TaWGeSi3 (P4mm)
functional: HSE06
DOS within ~0.2 eV of EF: 0.182 states/eV per atom

rhombohedral Sr2CuZn (R3m, no. 160), uniaxial strain ∥ [11-20]: +2.4%
functional: rVV10
DOS within ~0.2 eV of EF: 0.668 states/eV per atom
Fermi velocity averaged over the Fermi surface: 4.996 10⁵ m/s

trigonal LiMn3S4F2 (P-3m1, no. 164), uniaxial strain ∥ [11-20]: +2%
functional: rVV10
DOS within ~0.2 eV of EF: 0.382 states/eV per atom
spin polarization near EF: 64.07 %
maximum local spin moment: 3.981 Bohr magnetons
strain energy: 1.436 meV per atom
σ_uniaxial (tensile > 0): 1.481 GPa

rhombohedral MgTa2C (R3m, no. 160)
functional: HSE06
DOS within ~0.2 eV of EF: 0.266 states/eV per atom
Fermi velocity averaged over the Fermi surface: 4.044 10⁵ m/s

tetragonal AgCuAl (I4mm, no. 107)
functional: LDA
DOS within ~0.2 eV of EF: 0.219 states/eV per atom
Fermi velocity averaged over the Fermi surface: 11.14 10⁵ m/s

orthorhombic Al4N3As (Pmm2, no. 25), fixed Ga4N3As cell
functional: HSE12s
DOS within ~0.2 eV of EF: 0.077 states/eV per atom

Pb2TiNbO6 (P4/mmm), +2% biaxial strain in the (001) plane
functional: LDA (VWN)
DOS within ~0.2 eV of EF: 0.264 states/eV per atom

tetragonal MgCoGa (I4mm, no. 107)
functional: optB88-vdW
DOS within ~0.2 eV of EF: 0.513 states/eV per atom
Fermi velocity averaged over the Fermi surface: 3.899 10⁵ m/s
spin polarization near EF: 21.59 %
maximum local spin moment: 0.437 Bohr magnetons

MoP (P-6m2), +1% biaxial strain in the (11-20) plane
functional: HISS
DOS within ~0.2 eV of EF: 0.271 states/eV per atom
Fermi velocity averaged over the Fermi surface: 8.266 10⁵ m/s
strain energy: 4.993 meV per atom
mean in-plane normal stress in the tension-positive convention: 5.666 GPa

rhombohedral CaScTeSe (R3m, no. 160)
functional: rev-vdW-DF2
DOS within ~0.2 eV of EF: 0.549 states/eV per atom
Fermi velocity averaged over the Fermi surface: 4.045 10⁵ m/s

rhombohedral Sn2PbSi (R3m, no. 160)
functional: TM
remark: doubtful: the cell isn't fully relaxed
DOS within ~0.2 eV of EF: 0.204 states/eV per atom

MoCuZn (P4mm)
functional: r2SCAN
DOS within ~0.2 eV of EF: 0.496 states/eV per atom
polarization-averaged intraband plasma energy: 6.080 eV
in-plane Drude plasma frequency: 6.756 eV
Drude plasma energy ħω_p along the c axis: 4.427 eV
direction-averaged resistivity scaling figure of merit (ρ0λ): 9.328 10⁻¹⁶ Ω m²
basal-plane ρλ: 7.848 10⁻¹⁶ Ω m²

orthorhombic Sr3Fe2O5 (Immm, no. 71), pressure: 2 GPa
functional: PBEsol
DOS within ~0.2 eV of EF: 0.476 states/eV per atom
spin polarization near EF: -69.26 %
maximum local spin moment: 2.162 Bohr magnetons
experimental value: Sr3Fe2O5 (Immm) at ambient pressure: ordered moment 2.76 μB (for Fe, 1.4 K, neutron powder diffraction)

monoclinic Mo2ReSSe5 (Cm, no. 8), under biaxial strain of -0.8% in the (001) plane
functional: mBEEF
DOS within ~0.2 eV of EF: 0.487 states/eV per atom

orthorhombic NbRuAl (Cmcm, no. 63), fixed ZrRuAl cell
functional: r2SCAN
DOS within ~0.2 eV of EF: 0.528 states/eV per atom
polarization-averaged intraband plasma energy: 3.984 eV
direction-averaged resistivity scaling figure of merit (ρ0λ): 15.00 10⁻¹⁶ Ω m²

TiTeH2 (R-3m), on the lattice of HfTeH2
functional: rSCAN
DOS within ~0.2 eV of EF: 0.173 states/eV per atom